r²SCAN predicts that YPdIn2 (I4mm) has a shear modulus of elasticity of 44.8 GPa, a Young's modulus E of 115 GPa, a Poisson's ratio of 0.29, a density of 8.11 g/cm³, an incompressibility K of 90.2 GPa and a universal elastic anisotropy index of 0.16.
HSE gives AlSb (aluminum antimonide) (P42/mnm) a calculated band-gap energy of 1.35 eV. Experimentally, AlSb (F-43m) has a band gap of 1.6 eV.
r2SCAN+U gives CrSb(PO4)2 (P21/m) a B/G of 1.70, a longitudinal wave velocity of 5.26 km s⁻¹, a v_t of 3.02 km s⁻¹, an average elastic wave velocity v_m of 3.35 km s⁻¹, a Debye temperature θ_D of 429 K and a κ_ph,min of 1.2 W/m-K.
r2SCAN+rVV10 predicts that CsNaCeBr6 (P-31c) has a minimum Ce–Br interatomic distance of 2.79 Å, a minimum Na–Br interatomic distance of 2.92 Å and a minimum Cs–Br interatomic distance of 3.56 Å.